{"compound": "HfAgSiAs", "space_group": "P4/nmm, #129", "system": "same cell size and shape as HfCuSiAs", "method": "PBEsol", "mean density of states in a window of roughly ±0.2 eV centred on EF [states/eV per atom]": 0.217}
{"compound": "Fe2WCSn", "space_group": "P4/mmm, #123", "system": "+2% biaxial strain in (001), no Poisson relaxation", "method": "PBEsol", "avg. NN distance rNN [angstrom]": 2.179, "shortest C nearest-neighbour distance [angstrom]": 2.003, "first-shell C bond distance (max.) [angstrom]": 2.051}
{"compound": "Al2Cu3", "space_group": "R-3m", "method": "PET-OMat-S (machine-learned potential)", "bulk modulus K [GPa]": 115}
{"compound": "As4N6O", "space_group": "Pnnm, #58", "method": "PBEsol", "lowest zone-center optical phonon frequency (negative if imaginary) [cm-1]": -89.28, "mean electronic dielectric constant ε∞": 4.641, "long-wavelength refractive index n∞ averaged over polarisation directions": 2.154}
{"compound": "TbNiC2", "space_group": "Amm2, #38", "method": "HSE06", "mean density of states in a window of roughly ±0.2 eV centred on EF [states/eV per atom]": 0.195, "spin polarization P close to the Fermi level [%]": 6.28, "maximum site-projected spin moment [μB]": 6.015}
{"compound": "Mg2HgZn2Te5", "space_group": "R3m, #160", "method": "r2SCAN", "atomic volume [Å^3/atom]": 32}
{"compound": "Sr2MgS3", "space_group": "P-3m1", "method": "HSE06", "c33 [GPa]": 104.5, "c44 [GPa]": 39.81, "Hill-averaged Poisson ratio": 0.264, "speed of sound (longitudinal, polycrystalline) [km s⁻¹]": 5.447, "polycrystalline transverse sound velocity [km s⁻¹]": 3.086, "Debye temperature from elastic constants [K]": 354.7}
{"compound": "α-CTa2", "space_group": "P-3m1", "system": "at 7.5 GPa", "method": "PET-OMat-S (machine-learned potential)", "atomic volume [Å^3/atom]": 14, "experimental value": "CTa2 (P-3m1) at ambient pressure: volume = 13.77 Å³/atom (293 K, diffraction)"}
{"compound": "Hf2Mn3Fe", "space_group": "R-3m", "system": "+2.25% biaxial strain in the (10-10) plane, other dimensions held", "method": "PBEsol", "spin polarization P close to the Fermi level [%]": 14.68, "maximum site-projected spin moment [μB]": 1.629, "mean in-plane normal stress in the tension-positive convention [GPa]": 9.563}
{"compound": "Fe6In2SnSb", "space_group": "P-6m2, #187", "method": "PBEsol", "ΔEf [eV/atom]": 0.2}
{"compound": "FeBr3", "space_group": "R-3, #148", "system": "P = 0.5 GPa", "method": "rVV10", "magnetization M [Bohr magnetons per atom]": 0.0}
{"compound": "CrFePt6", "space_group": "P4/mmm, #123", "system": "+1.6% biaxial strain in (110), no Poisson relaxation", "method": "r2SCAN", "mean density of states in a window of roughly ±0.2 eV centred on EF [states/eV per atom]": 1.017, "spin polarization P close to the Fermi level [%]": 35.67, "maximum site-projected spin moment [μB]": 3.573, "energy relative to the unstrained structure [meV atom⁻¹]": 11.86, "mean in-plane normal stress in the tension-positive convention [GPa]": 7.693}
{"compound": "HgN3", "space_group": "P21/c, #14", "method": "PET-OMat-S+D3(BJ) (machine-learned potential)", "ΔEf [eV/atom]": 0.4, "experimental value": "formation enthalpy = 592 kJ/mol for Hg2(N3)2 (298 K)"}
{"compound": "Ni3B2", "space_group": "Immm, #71", "system": "+2% strain applied along the [001] axis", "method": "r2SCAN", "calculated energy gap [eV]": 0.0}
{"compound": "cubic antiperovskite Sr3SnO", "method": "r2SCAN", "Hill shear modulus [GPa]": 39.42, "modulus of elasticity (Hill average) [GPa]": 93.11, "c11 [GPa]": 96.14, "c12 [GPa]": 24.93, "c44 [GPa]": 42.19, "Hill-averaged Poisson ratio": 0.181}
{"compound": "BaCo2Ge", "space_group": "P63/mmc, #194", "system": "P = 3 GPa", "method": "LDA", "remark": "doubtful", "atomic volume [Å^3/atom]": 19}